Calculated properties

[r2SCAN] monoclinic Cu2(AsO4)F (space group C2/c, no. 15): energy by which FM order is favored over the best competing order = -16 meV per magnetic atom
[HSE06] triclinic CaLu2O2F4 (space group P-1, no. 2): magnetic moment per atom = 0.00 μB/atom
[r2SCAN+U] Mn2SiO4 (space group I-42d): cell volume per atom = 12.3 Å^3/atom [expt.: Mn2SiO4 (Pnma): volume = 11.62 Å³/atom (diffraction)]
[r2SCAN] rhombohedral NaYMn2O6 (space group R32, no. 155): mass density = 5.26 g/cc, decomposition energy (negative if stable) = 69 meV atom⁻¹, atomization energy per atom = 5.33 eV atom⁻¹